Calculated properties

When orthorhombic Mg1 Pb1 Se2 Sn3 Te3 in Amm2, no. 38 is calculated with r²SCAN, the volume is 30.0 Å^3/atom.
When IrCu6 in Fmmm is calculated with GGA-PBEsol, the volume is 12.1 Å^3/atom.
We ran SCAN+rVV10 on cubic In1 Pd3 in Pm-3m, no. 221 (ε_biax = +2.4% in the (110) plane) and found that its volume is 16.1 Å^3/atom.
When monoclinic Pb2 Sn1 Te4 Zn1 in C2/m, no. 12 is calculated with SevenNet-l3i5 (machine-learned potential), the volume is 31.9 Å^3/atom.
We ran SevenNet-0 (machine-learned potential) on chalcopyrite CuGaSe₂ in I-42d, no. 122 (ε_biax = -1.6% in the (110) plane) and found that its volume is 22.3 Å^3/atom. Measurements on unstrained CuGaSe2 (I-42d) find a volume of 21.76 Å³/atom (293 K, diffraction).
We ran PET-OMat-S (machine-learned potential) on Fe4Pt5Ni in P4/mmm (at 1.5 GPa) and found that its volume is 13.7 Å^3/atom.
When cubic Ta5 Ti3 in Im-3m, no. 229 is calculated with HSE06, the volume is 17.6 Å^3/atom.
When tetragonal Al4 As2 Ga1 Sb3 in I-4m2, no. 119 (ε_biax = -1.5% in the (001) plane) is calculated with HSE06, the volume is 26.2 Å^3/atom.
We ran PET-OMat-S (machine-learned potential) on rhombohedral As2 Ba1 Cu4 in R-3m, no. 166 (ε_biax = +0.8% in the (0001) plane) and found that its volume is 18.4 Å^3/atom. When unstrained As2 Ba1 Cu4 (R-3m) is measured, the volume is 18.09 Å³/atom (diffraction).
When monoclinic S1 Se3 Sn1 Te2 Zr2 in Cm, no. 8 is calculated with rev-vdW-DF2, the volume is 27.4 Å^3/atom.
We ran PET-MAD-S 1.6 (machine-learned potential) on monoclinic Cu1 Ge1 P3 Si1 in Cm, no. 8 (ordering with Cm symmetry, 57% of pairs unlike) and found that its volume is 18.5 Å^3/atom.
We ran r2SCAN+rVV10 on K2NiPbO4 in P2/m (no spin) and found that its volume is 13.9 Å^3/atom.
We ran r²SCAN on tetragonal Hg4 Se2 Te3 Zn1 in I-4m2, no. 119 (ε_biax = +0.5% in the (001) plane) and found that its volume is 31.8 Å^3/atom.
When rhombohedral Mo2 N5 Ti1 Zr2 in R3m, no. 160 is calculated with MACE-MPA-0 (machine-learned potential), the volume is 11.0 Å^3/atom.
We ran r²SCAN on orthorhombic Au4 La2 Pd3 in Fmmm, no. 69 (ε_biax = -1% in the (100) plane) and found that its volume is 19.8 Å^3/atom.
We ran PET-OMat-S (machine-learned potential) on tetragonal Au4 Cu1 Ga2 Mn1 in P4/mmm, no. 123 (remark: not the ground state) and found that its volume is 16.3 Å^3/atom.
When rhombohedral Co1 Ge1 Sr2 in R3m, no. 160 ([0001] axis strained uniaxially by -2%) is calculated with PBEsol+SOC, the volume is 29.3 Å^3/atom.
We ran r²SCAN on rhombohedral Al1 As2 Ga3 P2 in R3m, no. 160 and found that its volume is 21.5 Å^3/atom.
When rhombohedral As1 Ba2 Br1 in R-3m, no. 166 is calculated with r²SCAN, the volume is 38.9 Å^3/atom.
We ran PET-MAD-S 1.6 (machine-learned potential) on Zr2GeAs3 in P-4m2 and found that its volume is 19.2 Å^3/atom.
We ran GGA-PBEsol on hexagonal Au1 Ge3 Pd5 in P6₃/mcm, no. 193 (P = 2.5 GPa) and found that its volume is 14.8 Å^3/atom.
We ran r²SCAN on orthorhombic Ba1 Cl1 N1 Pb1 in Pmm2, no. 25 and found that its volume is 27.3 Å^3/atom.
When monoclinic Mo2 S1 Se3 in P2₁/m, no. 11 is calculated with r2SCAN+D3(BJ), the volume is 19.9 Å^3/atom.
When tetragonal Al1 In8 in I4/mmm, no. 139 is calculated with mBEEF, the volume is 24.9 Å^3/atom.
We ran HSE06 on Ag7Ga in Fmmm and found that its volume is 17.5 Å^3/atom.
When hexagonal Al3 Co2 W3 in P-62m, no. 189 is calculated with r2SCAN+rVV10, the volume is 14.2 Å^3/atom.
We ran r2SCAN+D3(BJ) on trigonal Pt3 Se6 Te2 V1 in P3m1, no. 156 ([11-20] axis strained uniaxially by -1%) and found that its volume is 21.7 Å^3/atom.
We ran MACE-MPA-0 (machine-learned potential) on η-AuSn4 in Ccce and found that its volume is 26.2 Å^3/atom. As measured, AuSn4 (Aea2) has a volume of 24.84 Å³/atom (diffraction).
When Cs2SCl4Br2 in I4/mmm is calculated with r²SCAN, the volume is 31.7 Å^3/atom.
When hcp Mn (P = 10 GPa, initial structure: hcp) is calculated with WC, the volume is 10.1 Å^3/atom. As measured, Mn (I-43m) at ambient pressure has a volume of 12.20 Å³/atom (diffraction).
We ran r²SCAN on tetragonal Si1 W1 in P4/nmm, no. 129 and found that its volume is 14.0 Å^3/atom.
We ran r2SCAN+D3(BJ) on monoclinic C₂₀H₈S₂ in P2₁/c, no. 14 (P = 1.5 GPa) and found that its volume is 9.7 Å^3/atom. In the lab, C20H8S2 (P21/c) at ambient pressure shows a volume of 10.75 Å³/atom (173 K, diffraction).